First-principles data

1. gallium antimonide GaSb: HSEsol isotropic shear modulus 37.1 GPa, isotropic Young's modulus 91.8 GPa, isotropic Poisson's ratio 0.236, elastic constant C11 92.7 GPa, elastic constant C12 40.7 GPa, elastic constant C13 40.7 GPa [measured: shear modulus 35.4 GPa (zincblende, isotropic polycrystal average), Young's modulus 88 GPa (zincblende, isotropic polycrystal average), Poisson's ratio 0.248 (isotropic average of measured elastic constants), C11 88.5 GPa (ZnS type, single crystal, adiabatic), C12 40.4 GPa (cubic, 298 K)]
2. orthorhombic SiSe2 [Ibam]: HSEsol formation energy -0.5 eV per atom [measured: formation enthalpy -180 kJ/mol (298 K, thermochemical tables)]